compound & symmetry & system & theory & remark & highest zone-center phonon [cm⁻¹] & experimental value \\
\hline
Cd2SeTe & P3m1 & +1.5% biaxial strain in the (0001) plane & PBE & without LO-TO splitting & 162 & - \\
CdO & F-43m & +0.75% biaxial strain in the (001) plane & PET-OMat-S (machine-learned potential) & without LO-TO splitting & 317 & unstrained CdO (rocksalt, Fm-3m): highest zone-centre phonon = 262 cm⁻¹ (infrared measurements) \\